{"compound": "TeO3", "space_group": "R-3c", "method": "r2SCAN", "volume [Å³/atom]": 11.5, "expt.": "volume = 11.35 Å³/atom (diffraction)"}
{"compound": "Mg4VPAs6", "space_group": "Cm", "method": "PET-OMAD-S (machine-learned potential)", "volume [Å³/atom]": 24.5}